According to r2SCAN, Cd₃Zn₂Se₂Te₃ (Imm2) ((010)-plane biaxial strain: +2%, cell clamped out of plane) has a calculated E_gap of 0.96 eV.
At the vdW-DF3-opt2 level, WMoSn (I4/mmm) (-1% (001) biaxial strain) shows a calculated E_gap of 0.00 eV.
In the lab, unstrained Ni3In (P63/mmc) shows a band gap of 0 eV (a metal, no gap). At the HSE06 level, D019 Ni₃In (+4.5% (112̄0) biaxial strain) shows a calculated E_gap of 0.00 eV.
Measurements on Si0.5Ge0.5 (alloy, amorphous) find an optical gap of 1.45 eV (film, hydrogenated a-Si,Ge:H, about 50 at.% Ge, glow discharge, Tauc plot). At the r2SCAN level, SiGe (Imm2) (at 1.5 GPa) shows a calculated E_gap of 0.22 eV.
According to optB88-vdW, BaMgSbH (P3m1) has a calculated E_gap of 1.76 eV.
According to HISS, Ca6ZrSe8 (Fm-3m) (-2.4% biaxial strain in the (111) plane) has a calculated E_gap of 2.77 eV.
According to LDA, AuC2N3 (Cmcm) has a calculated E_gap of 2.37 eV.
According to r2SCAN+SOC, TiAu2Al (P63/mmc) has a calculated E_gap of 0.00 eV.
According to mBJ, AgPO₃ (silver(I) metaphosphate) (C2/m) has a calculated E_gap of 2.54 eV.
At the HISS level, Mg₄GeSe₅ (I4/m) shows a calculated E_gap of 1.69 eV.
According to PBEsol+D3, Ga5AlN5As (P3m1) has a calculated E_gap of 0.00 eV.
According to PBEsol, TlYTe₂ (R3m) has a calculated E_gap of 0.25 eV.
Experiment gives In0.5Al0.5P (zincblende random alloy, F-43m) a smallest direct gap of 2.6 eV (film, low-temperature optical absorption). According to DSH, CuPt-ordered InAlP₂ (-3% (0001) biaxial strain) has a calculated E_gap of 1.75 eV.
According to r2SCAN, LiSrP (P63/mmc) (on the lattice of LiBaP) has a calculated E_gap of 1.40 eV.
According to HSE06+D3(BJ), HfSeS (P-3m1) (4 + 4 superlattice) has a calculated E_gap of 1.02 eV.
At the PBEsol+SOC level, Nb₂W₃Co₄ (P3̄m1) shows a calculated E_gap of 0.00 eV.